Calculations on Mg2In2O5 (space group P63/mmc) with HSE06+BSE yield a refractive index at 589 nm with excitons of 2.094.
Calculations on Cs2AgCuTe2 (space group P-6m2) with AM05 yield an electron effective mass of 0.10 m_e.
With optPBE-vdW, we obtain for ScPdSn2 (space group P4/nmm) (remark: doubtful: it includes the strain energy of another functional's geometry) a formation energy of -0.55 eV/atom.
Calculations on GdMnSi (space group P4/nmm) with DFT-PBEsol yield a density of states within about 0.2 eV of the Fermi level of 0.658 states/eV per atom, a spin polarisation near the Fermi level of -3.11 % and a largest spin moment on one atom of 6.908 μB.
Calculations on Ba2Pt3CuSn4 (space group P-4m2) (uniaxial strain ∥ [001]: +1.5%) with DFT-PBEsol yield a volume of 23.6 Å³/atom.
Calculations on MnAg5 (space group Cmmm) with MACE-MPA-0 (machine-learned potential) yield a bulk modulus of 86 GPa.
Calculations on B-Ta2O5 with hybrid DFT (HSE06) yield a volume of 12.0 Å³/atom. Measurements on Ta2O5 (Pmmm) find a volume of 12.73 Å³/atom (diffraction).
Calculations on HfRh4In2Si (space group P4/mmm) ((001) biaxial strain, ε = -1%) with hybrid DFT (HSE06) yield a density of states within about 0.2 eV of the Fermi level of 0.322 states/eV per atom, an energy relative to the unstrained cell of 2.680 meV/atom and a mean in-plane stress, positive in tension of -2.928 GPa.
Calculations on SrN6 (space group P2_1/m) (uniaxial strain ∥ [100]: +1%) with DFT (r2SCAN) yield an onset of strong absorption (10 per μm) of 4.754 eV, a reflectance at 589 nm of 11.65 %, a refractive index at 589 nm of 2.037, an extinction coefficient at 589 nm of 0.000, a refractive index at 193 nm of 1.055 and an extinction coefficient at 193 nm of 2.540.
Calculations on LiAg2 (space group Fd-3m) with SevenNet-0 (machine-learned potential) yield a volume of 20.3 Å³/atom.
Calculations on SrHOI (space group C2/m) with SevenNet-l3i5 (machine-learned potential) yield a lowest optical phonon at the zone centre (negative if imaginary) of 38.02 cm⁻¹.
With rev-vdW-DF2, we obtain for TaTi2Se4Te2 (space group P3m1) (+2% biaxial strain in the (0001) plane) a volume of 24.8 Å³/atom.
With MS-PBEl, we obtain for AgCo2AlTe4 (space group I-42m) (remark: not the ground state; doubtful) a computed band gap of 0.00 eV.
With DFT (r2SCAN), we obtain for In5Te6 (space group C2/m) (-4.5% biaxial strain in the (010) plane) a lattice constant a of 7.148 Å, a lattice constant b of 13.48 Å, a lattice constant c of 7.168 Å, a density of 6.839 g/cm³, a mean distance to the nearest neighbour of 2.936 Å and a shortest distance from Te to its first shell of neighbours of 2.930 Å.
With Stillinger-Weber (force field), we obtain for Cd4SeTeS2 (space group Amm2) (+0.8% biaxial strain in the (100) plane) an energy relative to the unstrained cell of 1.158 meV/atom and a mean in-plane stress, positive in tension of 0.839 GPa.
Calculations on IrRu4Ag (space group P3m1) (in the IrCo4Ag lattice) with DFT-PBEsol yield a bulk modulus of 534 GPa.